Computed values

Task: estimate the phonons alone in PBEsol, at 300 K result for FeSi-type GaPt.
Answer: electronic mean free path ℓ at T = 300 K 10.6 nm

Q: What does r²SCAN give for orthorhombic PbK₂O₃ (space group Cmc2₁)?
A: The hydrostatic piezoelectric strain constant is 1.9 pC/N, the algebraically smallest principal piezoelectric strain constant under a polar-axis field is -11.1 pC/N, the max. piezoelectric shear coefficient d_shear is 29.3 pC/N and the max. thickness-shear k² is 12.5 %.

Q: What does r²SCAN give for Ac2TiGe2O9 (space group I222)?
A: The calculated minimum direct band gap is 2.46 eV.

Q: What does r²SCAN give for tetragonal Ir₅ScP (space group P4/mmm)?
A: The formation energy per atom is -0.55 eV per atom.

Task: estimate the GGA-PBE result for Tc2FeGe (space group Fm-3m).
Answer: site magnetic moment (max.) 2.39 μ_B, spontaneous magnetization 0.00 T, unsigned degree of spin polarisation at EF 0.0 % and energy of the lowest non-ferromagnetic order relative to the ferromagnetic state -20 meV per magnetic atom

Task: estimate the GGA-PBEsol result for hexagonal PbAuSb (space group P6₃/mmc).
Answer: magnetic moment 0.00 μB per atom

As measured, ScGa3 (Pm-3m) has a volume of 17.17 Å³/atom (diffraction).
Q: What does r²SCAN give for L12 ScGa3 (space group Pm-3m)?
A: The volume per atom is 16.9 Å³ per atom.

Q: What does HSE06+D3 give for monoclinic Pb₅Sr₃TeBr₁₄ (space group Cm)?
A: The volume per atom is 30.0 Å³ per atom.

Task: estimate the a constant relaxation time in r2SCAN with spin-orbit coupling result for orthorhombic ZrCuKTe₃ (space group Cmcm) (temperature: 300, doping: 20).
Answer: CRTA Seebeck coefficient α at an n-type carrier density of 10²⁰ cm⁻³ and 300 K -114 μV/K and S (p-type, 10²⁰ cm⁻³, 300 K, constant τ) 57 μV/K

Q: What does an optimally tuned hybrid (PBE-based) give for CaSnN2 (space group R-3m)?
A: The tuned short-range Hartree–Fock exchange fraction is 15.3 % and the Wannier spread Ω of the orbital used for tuning is 1.96 Å².

Task: estimate the r2SCAN, of the electrons alone, at long wavelengths result for Hf3HF11 (space group P1).
Answer: refractive index n 1.676 and birefringence Δn 0.125

Task: estimate the the Bethe-Salpeter equation (on r2SCAN's bands) result for orthorhombic SCl₂Br₂ (space group Pmmn).
Answer: lowest singlet exciton binding energy from the Bethe–Salpeter equation 0.520 eV, energy separation from S1 to the first bright excitonic state 6 meV, total oscillator strength f_tot of the first bright exciton 8.34 per nm³ and polarization-maximized oscillator strength of the lowest bright excitonic transition 25.0 per nm³

Q: What does r²SCAN give for rhombohedral In₂Ag₃Li₃ (space group R3m)?
A: The D_calc is 6.78 g cm⁻³, the energy above the lowest-energy combination of other phases is 11 meV/atom, the E_coh is 2.52 eV per atom and the N(EF) is 0.30 per eV per atom.

Q: What does r²SCAN give for YHO (space group P42/mmc)?
A: The D_calc is 4.76 g cm⁻³, the energy above the lowest-energy combination of other phases is 16 meV/atom and the E_coh is 5.58 eV per atom.

Q: What does GGA-PBEsol give for hexagonal SnMgLi (space group P6̄2m)?
A: The magnetic moment is 0.00 μB per atom.

Task: estimate the r²SCAN result for tetragonal WNb (space group P4/nmm).
Answer: magnetic moment 0.00 μB per atom

Task: estimate the r²SCAN result for TlAu(CN)4 (space group C2/m).
Answer: ε_elec from r2SCAN 2.78

Q: What does Boltzmann equation in PET-MAD, on a structure that the potential relaxed and DFT didn't give for Li2B2Se5 (space group Cmme) (temperature: 300)?
A: The average κL at 300 K (MLIP, BTE) is 0.95 W m-1 K-1, the BTE-calculated κ_latt in the direction of easiest heat flow at 300 K (ML interatomic potential) is 1.06 W m-1 K-1, the smallest principal value of the MLIP-based BTE lattice thermal conductivity tensor at 300 K is 0.77 W m-1 K-1, the ratio of κL along the most conductive direction to that along the least conductive at 300 K (Boltzmann transport, ML interatomic potential) is 1.38, the κL,avg (300 K, isotopically pure, BTE, MLIP) is 0.99 W m-1 K-1 and the phonon ⟨Γ/ω⟩ at 300 K (MLIP, BTE) is 4.0 %.

Task: estimate the r2SCAN+rVV10 result for triclinic Re₃Se₄Cl (space group P1̄).
Answer: D_calc 8.49 g cm⁻³ and E_coh 5.09 eV per atom

Q: What does r2SCAN+rVV10, from the Fermi surface give for tetragonal PdKH₄ (space group P4/mmm)?
A: The average plasma frequency ωp is 5.25 eV.

Task: estimate the r²SCAN result for tetragonal ZnCu₂Pt (space group P4/mmm).
Answer: D_calc 12.50 g cm⁻³, energy above the lowest-energy combination of other phases -17 meV/atom, E_coh 4.07 eV per atom and N(EF) 0.19 per eV per atom

Measurements on GeBr2 (P21/c) find a volume of 30.49 Å³/atom (diffraction).
Q: What does rev-vdW-DF2 give for GeBr2 (space group P-3m1)?
A: The volume per atom is 29.4 Å³ per atom.

Q: What does r2SCAN+rVV10 give for monoclinic Sn₂BeF₆ (space group C2)?
A: The volume per atom is 15.1 Å³ per atom.

Q: What does r²SCAN give for cubic RhCoFe₂ (space group Fm3̄m)?
A: The magnetic moment is 2.31 μB per atom.